Task: estimate the WC result for TiNiSi2 [P4/mmm] (remark: doubtful: it includes the strain energy of another functional's geometry).
Answer: formation energy -0.56 eV per atom

Task: estimate the PET-MAD-S 1.6 (machine-learned potential) result for h-scandium nitride.
Answer: shear modulus (Hill average) 67.18 GPa, Young's modulus (Hill average) 176.0 GPa and Poisson's ratio (Hill average) 0.310

Q: What does PBEsol give for Ti3Ta4C7 [Cm, #8] (-3% (001) biaxial strain, out-of-plane dimension fixed) (remark: doubtful)?
A: The energy relative to the unstrained cell is 50.28 meV/atom.

Q: What does MS2 give for a 2D sheet of lead(II) oxide?
A: The ionization energy is 4.73 eV.

Q: What does r²SCAN give for LuPdIn [P-62m] (+2% biaxial strain in the (0001) plane)?
A: The density of states within about 0.2 eV of the Fermi level is 0.604 states/eV per atom and the mean in-plane stress, positive in tension is 2.442 GPa.

Task: estimate the WC result for L10 CuAu [P4/mmm, #123] (external pressure of 1.5 GPa).
Answer: density of states within about 0.2 eV of the Fermi level 0.306 states/eV per atom

Q: What does PET-MAD-S 1.6 (machine-learned potential) give for AgInCuSn [Pm] (remark: without LO-TO splitting)?
A: The highest zone-center phonon is 183 cm⁻¹.

In experiments on unstrained CdCr2S4 (cubic spinel, Fd-3m), the highest zone-centre phonon is 396 cm⁻¹ (single crystal, Raman scattering).
Q: What does r²SCAN give for spinel CdCr2S4 [Fd-3m] (+2.25% biaxial strain in the (001) plane) (remark: without LO-TO splitting)?
A: The highest zone-center phonon is 378 cm⁻¹.